We ran r2SCAN on BaLaPt2Zn2 (space group P-3m1, #164) (remark: without LO-TO splitting) and found that its highest zone-center phonon frequency is 178 cm-1.
We ran PBEsol on Sc7GaN8 (space group I4/mmm) (remark: without LO-TO splitting) and found that its highest zone-center phonon frequency is 628 cm-1.
When Cd4MgSe2Te3 (space group Imm2, #44) is calculated with PBEsol (remark: without LO-TO splitting), the highest zone-center phonon frequency is 279 cm-1.
When K3InP2 (space group Ibam, #72) is calculated with PBEsol (remark: without LO-TO splitting), the highest zone-center phonon frequency is 270 cm-1.
When Mg2Al2S2Se3 (space group P-3m1, #164) is calculated with PET-OMAD-S+D3(BJ) (machine-learned potential) (remark: without LO-TO splitting), the highest zone-center phonon frequency is 571 cm-1.
We ran PET-OMat-S (machine-learned potential) on AgCuCdPbSe4 (space group I-4, #82) (remark: without LO-TO splitting) and found that its highest zone-center phonon frequency is 182 cm-1.
When zinc-blende BAs is calculated with HSE06 (remark: without LO-TO splitting), the highest zone-center phonon frequency is 717 cm-1. When BAs (F-43m) is measured, the highest zone-centre phonon is 698 cm⁻¹ (zinc blende, single crystal, 294 K, Raman spectroscopy).
When InGa4PAs4 (space group R3m, #160) (P = 2 GPa) is calculated with PET-OMat-S+D3(BJ) (machine-learned potential) (remark: without LO-TO splitting), the highest zone-center phonon frequency is 366 cm-1.
We ran PET-OMat-S (machine-learned potential) on InGa2BP4 (space group R3m, #160) ((0001) plane strained biaxially by +1%) (remark: without LO-TO splitting) and found that its highest zone-center phonon frequency is 707 cm-1.
We ran PBEsol on Sc3TiCu4 (space group P4/mmm, #123) (remark: without LO-TO splitting) and found that its highest zone-center phonon frequency is 246 cm-1.
When CaMnF6 (space group R-3, #148) (+1.5% (0001) biaxial strain, out-of-plane dimension fixed) is calculated with PBEsol (remark: without LO-TO splitting), the highest zone-center phonon frequency is 629 cm-1.
We ran MEAM (force field) on NiTi (space group P21/m, #11) (strained +3.6% in shear between [100] and [010]) (remark: doubtful: it relaxed to a cell whose proportions differ from the given one's by over 8%; without LO-TO splitting) and found that its highest zone-center phonon frequency is 314 cm-1.